Simulation summary

Crystal; Space group; Case; Theory; Remark; Result; lab value
BaTeS3; Pnma; -; r2SCAN+rVV10; -; volume 28 Å³/atom; -
Ag40ScSb7S32; Cm; -; r2SCANh; -; formation energy -0.2 eV/atom; -
Ag2BeSiS4; I-4; -; r2SCAN; -; volume 19 Å³/atom; -
Ca2HoTaO6; P21/c; -; r2SCAN; -; formation energy -3.5 eV/atom; -
Ca2GdO3; P-3m1; interstitial N (N_i); r2SCAN; with one O atom pushed out of its site, with the framework broken; binding energy of one added N atom 1.01 eV; -
Ba2Ta2O7; Cmcm; -; r2SCAN, harmonic; -; "lowest optical phonon at Γ (negative if imaginary) by r2SCAN 20 cm⁻¹; highest phonon at Γ without the LO shift by r2SCAN 866 cm⁻¹; lowest phonon among the waves that double the cell (negative if imaginary) by r2SCAN 17 cm⁻¹; most imaginary phonon (negative, or 0 if there is none) by r2SCAN 0 cm⁻¹; top of the phonon spectrum by r2SCAN 873 cm⁻¹; mean phonon frequency by r2SCAN 319 cm⁻¹"; -
Hf3Ni4Ge4; Immm; -; LDA; -; "shear modulus 101 GPa; Young's modulus 257 GPa"; -
Ti2ON2; P1; Y substitutional on Ti (Y_Ti); the study of a defect (r2SCAN, against HSE06's band edges); -; defect's formation energy in mid-gap, under the growth that favours it 2.68 eV; -
Rh3SnBi2(1 0 0) surface; Cmcm; -; the study of adsorption in HSE06 (starting from r2SCAN's structures); -; "adsorption energy of H by HSE06 -0.77 eV; adsorption energy of CO by HSE06 -1.854 eV; adsorption energy of H less that of CO by HSE06 1.09 eV"; -
InAsO3; Pnma; -; a fit to the RPA's screening (on r2SCAN's bands); -; inverse range of the screening 1.40 Å⁻¹; -
Pt2Si; I4/mmm; (101) surface; RPBE; -; work function 4.8 eV; Pt2Si (I4/mmm): work function 5.6 eV
LiZnBO3; Cc; -; r2SCAN, without spin-orbit coupling, over all directions; -; electron effective mass 0.55 m_e; -
CuAu4; R-3m; -; r2SCAN; -; volume 16 Å³/atom; -
PrFeGe3; I4mm; -; r2SCAN; -; mean energy of a set of vacancies 1.49 eV; -
Sc6Ga3O2; I4/mmm; -; r2SCAN+rVV10; -; "density 4.30 g/cm³; energy above competing phases 72 meV/atom; cohesive energy 5.21 eV/atom; states at Fermi level 0.32 per eV per atom"; -
ThHf2N3; P-3m1; -; r2SCAN; -; "density 13.19 g/cm³; energy above competing phases 16 meV/atom; cohesive energy 7.34 eV/atom; states at Fermi level 0.28 per eV per atom"; -
Zn3Mo2O9; P21/m; -; r2SCAN+U; -; bulk modulus 52 GPa; -
BiIn15Te8Se16; P1; spin-unpolarized; HSEsol; -; formation energy -0.5 eV/atom; -
MoOsBe; Pnma; -; r2SCAN; -; "density 13.16 g/cm³; energy above competing phases 89 meV/atom; cohesive energy 6.00 eV/atom; states at Fermi level 0.47 per eV per atom"; -
HfSe2; P-3m1; -; DD-RSH-CAM with spin-orbit coupling; -; calculated band gap 0.7 eV; band gap 1.22 eV (CdI2-type layered hexagonal, single crystal, 300 K, optical absorption)
Zr2Ti3Si4(1 0 2) surface; P21/c; -; r2SCAN; -; surface energy 2.1 J/m2; -
NbSi; Pnma; -; r2SCAN; -; "density 6.54 g/cm³; cohesive energy 6.14 eV/atom; states at Fermi level 0.538 per eV per atom"; -
SrMg2N2; P-3m1; -; the study of doping limits (r2SCAN, against HSE06's band edges); -; "n-type doping limit below the conduction-band bottom 0.21 eV; p-type doping limit above the valence-band top 0.43 eV; lower doping limit 0.21 eV"; -
Cu17Sn2; R-3m; -; r2SCAN+rVV10; -; "density 8.95 g/cm³; energy above competing phases 107 meV/atom; cohesive energy 3.96 eV/atom; states at Fermi level 0.35 per eV per atom"; -